| crystal | symmetry | case | functional | remark | result | measured |
|---|---|---|---|---|---|---|
| 2H-tungsten ditelluride | - | - | rVV10 | - | ρ_calc 9.126 g cm⁻³; mean nearest-neighbour (NN) spacing 2.768 angstrom; a-axis lattice constant 3.597 angstrom; lattice parameter c 14.26 angstrom; ⟨dNN⟩ (Te site, 3-fold coordination) 2.768 angstrom | WTe2 (orthorhombic, Pmn21): density 9.43 g/cm³ (298 K) |
| BaNiHfO4 | I4mm | - | DFT-PBE | doubtful | density of states within about 0.2 eV of the Fermi energy 0.189 states/eV per atom | - |
| wurtzite indium antimonide | P6_3mc | +0.8% uniaxial strain parallel to [1-100] | DFT-PBE | - | lattice parameter c 7.661 angstrom; ρ_calc 5.425 g cm⁻³; mean nearest-neighbour (NN) spacing 2.862 angstrom; shortest Sb–X distance (X in the first shell) 2.862 angstrom; maximum distance from Sb to its first-shell neighbors 2.870 angstrom; strain averaged over the two transverse directions -0.217 % | InSb (P63mc): a = 4.571, c = 7.522 Å (nanostructure, X-ray diffraction); unstrained InSb (F-43m): density 5.78 g/cm³ (300 K) |
| M'-yttrium tantalate | P2/c | - | DFT-PBE | - | electron effective mass 1.87 mₑ | - |
| Mg3ScAg4 | Im-3m | - | DFT (LDA) | - | density of states within about 0.4 eV of the Fermi energy 0.545 states/eV per atom | - |
| Ta3NbC4 | Pmmm | - | PET-OMat-S (machine-learned potential) | - | E_f -0.61 eV per atom | - |
| Sn3P4 | P6_3/m | - | DFT-PBE | - | E_f 0.24 eV per atom | - |
| WS2 | P63/mmc | -1.5% biaxial strain in the (0001) plane | PBE+D3(BJ) | - | min. optical phonon freq. at Γ (imag. as negative) 30.32 1/cm; average electronic part of the relative permittivity 11.55 | unstrained WS2 (3R, R3m): electronic permittivity 6.8 (along c, from reflectance at 0.83 um, at liquid-nitrogen temperature) |
| ZrSi7C8 | P3m1 | - | DFT-PBE | - | hole effective mass (harmonic mean over directions) 0.894 mₑ | - |
| BaMnSO2 | P4/mmm | - | DFT-PBE | doubtful: the average over energy may be far from the value at the Fermi level itself, and can even change the other way | density of states within about 0.4 eV of the Fermi energy 0.342 states/eV per atom | - |
| cubic calcium zirconate | - | external pressure of 2.5 GPa | DFT-PBEsol | - | GH 89.94 GPa; VRH-averaged elastic modulus E 230.7 GPa; C11 376.7 GPa; C12 77.08 GPa; C44 63.10 GPa; Poisson's ratio (Voigt–Reuss–Hill average) 0.283 | CaZrO3 (Pnma) at ambient pressure: Young's modulus 180 GPa (ceramic) |
| W2MoO9 | Cmmm | - | PET-OMAD-S (machine-learned potential) | - | bulk modulus B0 173 GPa | - |
| SrCaTi2O6 | P4/mmm | same cell size and shape as BaCaTi2O6 | DFT-r2SCAN | - | mean nearest-neighbour (NN) spacing 2.118 angstrom; ⟨dNN⟩ (Sr site, 12-fold coordination) 2.798 angstrom | - |
| Ga2Al3As5 | R3m | - | SevenNet-0 (machine-learned potential) | - | GH 31.05 GPa; VRH-averaged elastic modulus E 80.23 GPa; C11 110.5 GPa; C12 44.10 GPa; C13 38.68 GPa; C33 114.9 GPa | - |
| GdTlW2O8 | C2/c | - | PBE+U | - | cell volume per atom 14.3 Å³ per atom | - |
| yttrium oxide | P6/mmm | relaxed from P-62m | DFT-PBEsol | - | total energy with respect to the P-3m1 structure 174.3 meV atom⁻¹ | - |
| In2GaP2As | Imm2 | +1.5% biaxial strain in the (001) plane | DFT-PBE | - | maximum distance from In to its first-shell neighbors 2.650 angstrom; lattice strain perpendicular to the (001) planes -1.477 % | - |
| lithium bismuthate | R-3 | - | MACE-MPA-0 (machine-learned potential) | - | total energy with respect to the R-3c structure -2.37 meV atom⁻¹ | - |
| Sc2GeHfO7 | Cm | - | MACE-MPA-0 (machine-learned potential) | without LO-TO splitting | highest phonon wavenumber at q = 0 (without LO–TO splitting) 888 1/cm | - |
| orthorhombic magnesium metasilicate perovskite | - | uniaxially strained by +1.5% along [100], zero transverse strain | DFT (LDA) | - | electron effective mass 0.44 mₑ | - |
| cubic cesium lead bromide | Pm-3m | -1% uniaxial strain parallel to [110] | CHGNet 0.3.0 (machine-learned potential) | without LO-TO splitting | highest phonon wavenumber at q = 0 (without LO–TO splitting) 98 1/cm | - |
| Li2FeCoO4 | P2/m | - | DFT-PBEsol | - | cell volume per atom 8.4 Å³ per atom | - |
| GdPtHgCd | F-43m | uniaxially strained by +2.4% along [111], zero transverse strain | DFT-PBE | - | density of states within about 0.2 eV of the Fermi energy 0.627 states/eV per atom; mean Fermi speed 6.283 10⁵ m/s; spin polarization near the Fermi level -3.90 %; maximum spin magnetic moment on a single atom 6.971 μB; strain energy 3.664 meV atom⁻¹; uniaxial normal stress (compression negative) 2.140 GPa | - |
| ScBi2AlO6 | Imm2 | - | MACE-MPA-0 (machine-learned potential) | without LO-TO splitting | highest phonon wavenumber at q = 0 (without LO–TO splitting) 638 1/cm | - |